First-principles data

Within DFT (r2SCAN), CoTbC2 in Amm2 (remark: 4f levels left out) is found to have a calculated band gap of 0.0 eV. InSe, doped with 10^15.2 cm⁻³ Cd, grown at 300 °C with anion share 1 was studied in r2SCAN (remark: an upper limit), where its log10 of the compensating charge density in cm⁻³ equals 12. zinc blende gallium monophosphide was studied in hybrid DFT (HSE06), where its calculated min. direct gap equals 2.79 eV. Experiment gives GaP (F-43m) a smallest direct gap of 2.76 eV (E0 transition). Pd8Zr4Lu3 in I4/mmm (without spin polarization) was studied in DFT (r2SCAN), where its formation energy per atom equals -0.8 eV per atom. GaSr3P3 in Cmce was studied in hybrid DFT (HSE06), where its calculated min. direct gap equals 1.38 eV. HfO2: polar orthorhombic HfO2 with 1 O, 1 Si, 1 Y and 1 H added, and 2 Hf removed, in charge state −2, structure 5bd8c5 was studied in PBEsol, where its energy relative to the starting structure equals -0.50 eV. Within a learned potential, on slabs that it relaxed and DFT didn't, YLaSiI in P3m1 (face: (0 0 1)) is found to have a weighted surface energy ⟨γ⟩ from the Wulff construction (slabs optimised with an ML potential, not with DFT) of 0.71 J m-2, a Wulff area fraction of the main facet family from slabs relaxed with a machine-learning potential but not with DFT of 33 %, a flatness of the equilibrium crystal shape from slabs relaxed with a machine-learning potential rather than DFT of 1.79, an elongation of the Wulff construction from slabs optimized with a machine learning interatomic potential but not with DFT of 1, a sphericity of the equilibrium crystal shape from slabs relaxed with a machine-learning potential rather than DFT of 0.87 and an area fraction of {001} facets in the Wulff shape (MLIP-relaxed slabs, no DFT relaxation) of 31 %. Within DFT (r2SCAN), NiAs-type SnPt is found to have a V/N of 20 Å^3/atom. As measured, it has a volume of 19.81 Å³/atom (diffraction). Within DFT (r2SCAN), Ni3Al2Si in Cmcm is found to have a mass per unit volume of 6.30 g/cm^3, a formation energy with respect to competing phases of 22 meV per atom, a cohesive energy of 4.89 eV per atom and a density of states at the Fermi level of 0.30 per eV per atom. Within DFT (r2SCAN), LiSi5BO12 in P2 is found to have a V/N of 16 Å^3/atom. The (10-17) surface plane of Al2In2ZnO7 in R3m was studied in DFT (r2SCAN) (remark: may be polar), where its specific surface energy equals 1.6 J m-2. Within DFT (r2SCAN), H|Si2Ge1Si2|CH3 at −2.3% strain with 16.5×10¹² holes per cm² is found to have a bandgap Stark shift of -43 meV. CoNiSr2O6 in P-3m1 was studied in r2SCAN+U, where its mass per unit volume equals 5.44 g/cm^3 and its formation energy with respect to competing phases equals 23 meV per atom. LuBa2LiSi2 in P-4m2 was studied in r2SCAN+rVV10, where its total magnetic moment per atom equals 0.0 μB/atom. Within hybrid DFT (HSE06), Bi2ZnTiO6 in I4mm is found to have a calculated band gap of 2.7 eV. The (10-12) surface of ThCoP in P63/mmc was studied in DFT (r2SCAN) (remark: on (10−12), nearest to Co), where its r²SCAN co-adsorption energy of adjacent CH4 fragments equals -0.46 eV. rhombohedral lanthanum oxide fluoride in R-3m was studied in r2SCAN+rVV10, where its V/N equals 16 Å^3/atom. When it is measured, the volume is 15.96 Å³/atom (diffraction). Within DFT (PBEsol), Ag3Te2 in P4/nmm (compare: mixture) is found to have a PBEsol band gap of 0.00 eV. Within r2SCAN+rVV10, the (0001) surface plane of Sn5Ti6 in P63/mmc is found to have a specific surface energy of 1.6 J m-2. BP, doped with 10^19 cm⁻³ Be, grown at 900 °C with anion share 0 was studied in r2SCAN (remark: an upper limit), where its log10 of the compensating charge density in cm⁻³ equals 12. Within DFT (r2SCAN), Pd4NaCsP4 in Pmc21 is found to have a V/N of 23 Å^3/atom. ZrOs in Pm-3m was studied in DFT (r2SCAN), where its formation energy per atom equals -0.6 eV per atom. Within Band-to-band tunnelling model with HSE06 gap and PBE momentum matrix elements, 3C-C (thickness 10 µm, doping 5e15 cm⁻³) (remark: an upper limit) is found to have a log10 of the tunneling current density at breakdown of -20 A/cm². Within DFT (r2SCAN), a H interstitial defect (H(i)) in BeTa3B5 in P-62m is found to have a single-atom hydrogen binding energy in the host of -1.74 eV, a relaxation volume of one H interstitial of 2.4 Å3 and a net spin moment change of the simulation cell after inserting one hydrogen atom of 0.00 μ_B.